Simulation summary

Within DFT (LDA), neutral interstitial copper in MgCdZn4O6 [R3, no. 146] (supercell size: 24 atoms, reference: pure elements) is found to have an E_f of 3.50 eV.
Within DFT (LDA), the neutral yttrium vacancy in InYSc2N4 [Pmm2, no. 25] (supercell size: 32 atoms, reference: pure elements) (remark: doubtful: it includes the strain energy of another functional's geometry) is found to have an E_f of 9.92 eV.
Within DFT (r2SCAN), the neutral tungsten vacancy in AlWCN [P3m1, no. 156] (supercell size: 36 atoms, reference: pure elements) (remark: doubtful: it includes the strain energy of another functional's geometry) is found to have an E_f of 2.01 eV.
The (100) surface of Mg2SnO4 [Pbam] (10.4 Å film) was studied in DFT (PBE), where its VBM depth below vacuum equals 6.54 eV.
Within DFT (PBE), the neutral oxygen vacancy in RuO2 [P42/mnm, no. 136] (cell size N_atoms = 24) is found to have a density of states within about 0.4 eV of the Fermi energy of 0.726 states/eV per atom.
Within PET-OMat-S (machine-learned potential), the neutral cadmium vacancy in ordered Zn0.5Cd0.5Se [R3m, no. 160] (supercell size: 28 atoms, reference: pure elements) is found to have an E_f of 3.00 eV.
Within revPBE, the neutral oxygen vacancy (site 5 of 9) in rhombohedral alite (Ca3SiO5) (cell size N_atoms = 27) is found to have a calculated largest gap near EF of 2.759 eV and a calculated E_LUMO − E_HOMO of 2.759 eV.
Within DFT (PBEsol), the Nb2W3Mo2 (100) surface [C2/m, no. 12] (14.8 Å thick film) (remark: doubtful: it includes the strain energy of another functional's geometry) is found to have a γ_surf of 3.41 J/m^2.
Within PET-MAD-S 1.6 (machine-learned potential), the neutral aluminum vacancy (site 2 of 2) in GaAl2Sb3 [P3m1, no. 156] (supercell size: 24 atoms, reference: pure elements) is found to have an E_f of 2.72 eV.
The neutral tungsten vacancy (next to 4 Ge and 6 Si) in NbWGeSi3 [Pm, no. 6] (cell size N_atoms = 24) was studied in DFT (PBEsol), where its density of states within about 0.4 eV of the Fermi energy equals 0.396 states/eV per atom.
the chalcopyrite MgSiN2 (110) surface (4.9 Å thick film) was studied in DFT (LDA) (remark: doubtful: it includes the strain energy of another functional's geometry), where its γ_surf equals 2.46 J/m^2.
NiSi2 [Fm-3m, no. 225] was studied in DFT (LDA), where its density of states within about 0.4 eV of the Fermi energy equals 0.289 states/eV per atom.
Within hybrid DFT (HSE06), SiSSe [P3m1, no. 156] is found to have a calculated energy band gap of 1.34 eV.
As measured, Mg0.5Zn0.5O (alloy) has a band gap of 4.5 eV (film, metastable solid solution). Within HSE06@PBE, the ordered Mg0.5Zn0.5O (11-20) surface [R3m, no. 160] (9.7 Å thick film) is found to have a calculated energy band gap of 3.64 eV.
Within DFT (LDA), Ba2SrCaTi4O12 [Imm2] is found to have a formation energy of -3.54 eV atom⁻¹.
Within DFT (r2SCAN), the neutral germanium vacancy (site 3 of 3) in ordered Sn0.5Ge1.5SiN4 [Pm, no. 6] (supercell size: 28 atoms, reference: pure elements) is found to have an E_f of 9.00 eV.
Within DFT (LDA), Ag4WO4 [I4/mmm, no. 139] is found to have a C11 of 195.7 GPa, a C12 of 169.8 GPa, a C13 of 91.72 GPa, a C33 of 155.3 GPa and a C44 of -1.66 GPa.
Within DFT (PBEsol), a neutral Br-on-Cl antisite in a sheet of Ti2N2ClBr (24-atom cell) (remark: doubtful) is found to have a CBM depth below vacuum of 5.66 eV.
the B19 TiPt (100) surface (11.4 Å thick film) was studied in DFT (LDA) (remark: doubtful: it includes the strain energy of another functional's geometry), where its γ_surf equals 2.23 J/m^2.
Within r2SCAN+rVV10, WVS4 [P-6m2, no. 187] is found to have a density of states within about 0.4 eV of the Fermi energy of 0.161 states/eV per atom, an electron spin polarization in an energy window around EF of -38.06 % and a largest single-site spin moment (m_max) of 0.957 Bohr magnetons.
As measured, MnPtSb (F-43m) has an ordered moment of 4.02 μB (for Mn, XMCD sum rules). Within r2SCAN+rVV10, MnPtSb [P42/mmc] is found to have a density of states within about 0.4 eV of the Fermi energy of 0.399 states/eV per atom, an electron spin polarization in an energy window around EF of -13.85 % and a largest single-site spin moment (m_max) of 4.221 Bohr magnetons.
Within SevenNet-0 (machine-learned potential), ordered Cd0.25Zn0.75Se [Cm, no. 8] is found to have a cell volume per atom of 25.1 Å^3/atom.
Within PET-OMAD-S (machine-learned potential), the Hf3Sb (0001) surface [P63/mmc, no. 194] (5.2 Å thick film) is found to have a γ_surf of 1.34 J/m^2.
the BPC2 (110) surface [P2221, no. 17] (5.7 Å thick film) was studied in PET-OMat-S (machine-learned potential), where its γ_surf equals 1.63 J/m^2.